{"formula": "HfZrSi2S8", "sg": "I-4m2", "xc": "MACE-MPA-0 (machine-learned potential)", "remark": "without LO-TO splitting", "top zone-centre optical mode [cm⁻¹]": 507}
{"formula": "AlBN2", "case": "sheet", "xc": "PET-OMat-S (machine-learned potential)", "remark": "without LO-TO splitting", "top zone-centre optical mode [cm⁻¹]": 1258}
{"formula": "KCNTe", "sg": "Pbcm, #57", "xc": "GGA-PBEsol", "remark": "without LO-TO splitting", "top zone-centre optical mode [cm⁻¹]": 2037}
{"formula": "IrCuAl", "sg": "P3m1, #156", "case": "external pressure of 9 GPa", "xc": "r²SCAN", "remark": "without LO-TO splitting", "top zone-centre optical mode [cm⁻¹]": 403}
{"formula": "ordered In0.5Al0.5As0.5Sb0.5", "sg": "Pmm2, #25", "case": "-1% biaxial strain parallel to (001)", "xc": "GGA-PBE", "remark": "without LO-TO splitting", "top zone-centre optical mode [cm⁻¹]": 322}
{"formula": "BaSr2Ti3O9", "sg": "P-3m1, #164", "xc": "rigid-ion Morse (force field)", "remark": "without LO-TO splitting", "top zone-centre optical mode [cm⁻¹]": 788}
{"formula": "wurtzite GaN", "sg": "P63mc", "case": "+1% biaxial strain in the (0001) plane, other dimensions held", "xc": "GGA-PBEsol", "remark": "without LO-TO splitting", "top zone-centre optical mode [cm⁻¹]": 663, "observed": "unstrained GaN (P63mc): highest zone-centre phonon = 692 cm⁻¹ (300 K, inelastic x-ray scattering)"}
{"formula": "ordered InTe0.5Se0.5", "case": "two-dimensional (2D) nanosheet, ε_biax = +0.75% in plane", "xc": "r2SCAN+SOC", "remark": "without LO-TO splitting", "top zone-centre optical mode [cm⁻¹]": 209}
{"formula": "HfAu2", "sg": "I4/mmm, #139", "case": "external pressure of 4 GPa", "xc": "r²SCAN", "remark": "without LO-TO splitting", "top zone-centre optical mode [cm⁻¹]": 152}
{"formula": "Zr2O3S", "sg": "Pmm2, #25", "xc": "SevenNet-0+D3(BJ) (machine-learned potential)", "remark": "doubtful: it relaxed to a cell whose proportions differ from the given one's by over 8%; without LO-TO splitting", "top zone-centre optical mode [cm⁻¹]": 730}
{"formula": "tantalum disulfide", "case": "two-dimensional (2D) nanosheet, ε_biax = +1.2% in plane", "xc": "GGA-PBE", "remark": "without LO-TO splitting", "top zone-centre optical mode [cm⁻¹]": 385}
{"formula": "In3AsSb2", "sg": "I-4m2, #119", "xc": "GGA-PBEsol", "remark": "without LO-TO splitting", "top zone-centre optical mode [cm⁻¹]": 193}
{"formula": "ZrNb3O8", "sg": "Pmm2", "xc": "MACE-MPA-0 (machine-learned potential)", "remark": "without LO-TO splitting", "top zone-centre optical mode [cm⁻¹]": 697}
{"formula": "anatase (titanium dioxide)", "case": "under biaxial strain of +3% in the (001) plane, other dimensions fixed", "xc": "Buckingham (force field)", "remark": "without LO-TO splitting", "top zone-centre optical mode [cm⁻¹]": 699, "observed": "unstrained TiO2 (anatase, I41/amd): highest zone-centre phonon = 639 cm⁻¹ (powder, Raman)"}
{"formula": "Sn2SrCaTi4O12", "sg": "I4/mmm", "xc": "SevenNet-0 (machine-learned potential)", "remark": "without LO-TO splitting", "top zone-centre optical mode [cm⁻¹]": 768}
{"formula": "2H-LiNbS2", "sg": "P63/mmc", "case": "at 2 GPa", "xc": "GGA-PBE", "remark": "without LO-TO splitting", "top zone-centre optical mode [cm⁻¹]": 461}
{"formula": "RhPtTi2", "sg": "P4/mmm, #123", "xc": "SevenNet-l3i5 (machine-learned potential)", "remark": "without LO-TO splitting", "top zone-centre optical mode [cm⁻¹]": 254}
{"formula": "Li3OCl", "sg": "Pm-3m", "case": "+1.5% biaxial strain in the (111) plane", "xc": "GGA-PBEsol", "remark": "without LO-TO splitting", "top zone-centre optical mode [cm⁻¹]": 543}
{"formula": "PdCd3", "sg": "Pm-3m, #221", "case": "under uniaxial strain of +3% in the [001] direction, other dimensions fixed", "xc": "GGA-PBEsol", "remark": "without LO-TO splitting", "top zone-centre optical mode [cm⁻¹]": 149}
{"formula": "ordered InP0.5As0.25Sb0.25", "sg": "R3m, #160", "xc": "MACE-MPA-0 (machine-learned potential)", "remark": "without LO-TO splitting", "top zone-centre optical mode [cm⁻¹]": 304}
{"formula": "Al2BN3", "case": "two-dimensional (2D) nanosheet", "xc": "GGA-PBE", "remark": "without LO-TO splitting", "top zone-centre optical mode [cm⁻¹]": 1126}
{"formula": "Y4As2S3", "sg": "P-6m2, #187", "xc": "MACE-MPA-0+D3(BJ) (machine-learned potential)", "remark": "without LO-TO splitting", "top zone-centre optical mode [cm⁻¹]": 356}
{"formula": "BAs", "sg": "P63/mmc", "xc": "rev-vdW-DF2", "remark": "without LO-TO splitting", "top zone-centre optical mode [cm⁻¹]": 817, "observed": "BAs (zinc blende, F-43m): highest zone-centre phonon = 698 cm⁻¹ (single crystal, 294 K, Raman spectroscopy)"}
{"formula": "Ba3ZrRuSnO9", "sg": "Amm2, #38", "xc": "SevenNet-l3i5 (machine-learned potential)", "remark": "without LO-TO splitting", "top zone-centre optical mode [cm⁻¹]": 720}
{"formula": "matlockite (PbFCl)", "case": "-1.5% biaxial strain parallel to (001)", "xc": "LDA", "remark": "without LO-TO splitting", "top zone-centre optical mode [cm⁻¹]": 311}
{"formula": "ordered WS1.5Se0.5", "sg": "P3m1, #156", "case": "under biaxial strain of +2.4% in the (0001) plane, other dimensions fixed", "xc": "PBE+D3(BJ)", "remark": "without LO-TO splitting", "top zone-centre optical mode [cm⁻¹]": 417}
{"formula": "ilmenite magnesium metastannate", "xc": "GGA-PBEsol", "remark": "without LO-TO splitting", "top zone-centre optical mode [cm⁻¹]": 616}
{"formula": "cubic perovskite STO", "case": "under biaxial strain of +2% in the (001) plane, other dimensions fixed", "xc": "LDA", "remark": "without LO-TO splitting", "top zone-centre optical mode [cm⁻¹]": 535, "observed": "unstrained SrTiO3 (cubic perovskite, Pm-3m): highest zone-centre phonon = 546.1 cm⁻¹ (single crystal, 300 K, FTIR reflectivity)"}
{"formula": "α-lead(II) oxide", "case": "under biaxial strain of +2.25% in the (001) plane, other dimensions fixed", "xc": "LDA", "remark": "without LO-TO splitting", "top zone-centre optical mode [cm⁻¹]": 381}
{"formula": "SrCu3AuSb2", "sg": "R3m, #160", "xc": "MACE-MPA-0 (machine-learned potential)", "remark": "without LO-TO splitting", "top zone-centre optical mode [cm⁻¹]": 167}
{"formula": "cadmium chloride", "sg": "R-3m, #166", "case": "under biaxial strain of +1.5% in the (0001) plane, other dimensions fixed", "xc": "LDA", "remark": "without LO-TO splitting", "top zone-centre optical mode [cm⁻¹]": 226}
{"formula": "calcium selenate", "sg": "F-43m, #216", "xc": "revPBE+D3(BJ)", "remark": "without LO-TO splitting", "top zone-centre optical mode [cm⁻¹]": 841}